Computed values

CSi4 (space group No. 12) | GFN1-xTB (tight binding) | V/N: 17.1 Å^3/atom
α-SnS, under 1.5 GPa | r2SCAN | a-axis length: 11.13 Å | lattice constant b: 3.948 Å | unit-cell edge length c: 4.409 Å | mass density: 5.170 g/cm3 | ⟨dNN⟩: 2.631 Å | shortest bond length from Sn to its first coordination sphere: 2.631 Å; vs experimental value: SnS (Pnma): a = 11.201, b = 3.988, c = 4.332 Å (powder XRD, on the paper's own axes); SnS (orthorhombic, Pnma) at ambient pressure: density = 5.08 g/cm³
Ta2AuZn (space group No. 123) | PET-OMat-S (machine-learned potential) (remark: without LO-TO splitting) | top zone-centre optical mode: 216 cm-1
Cu2AlBSe4 (space group No. 82), +1.5% uniaxial deformation along [001] | PBEsol | V/N: 18.9 Å^3/atom
Mg2TiAl (space group No. 123) | r2SCAN | mass density: 2.796 g/cm3 | ⟨dNN⟩: 2.891 Å | a-axis length: 4.088 Å | unit-cell edge length c: 4.387 Å | mean Al-site bond distance (CN = 12): 2.962 Å
Ba2CdO3 (space group No. 71) | SCAN+rVV10 (remark: doubtful) | hole eff. mass (directional harmonic avg.): 0.997 m₀
SrNi2Si (space group No. 166) | r2SCAN+rVV10 | V/N: 18.1 Å^3/atom
Cs3RbAs4H4 (space group No. 1), under 2 GPa | LDA | calculated minimum direct band gap: 0.550 eV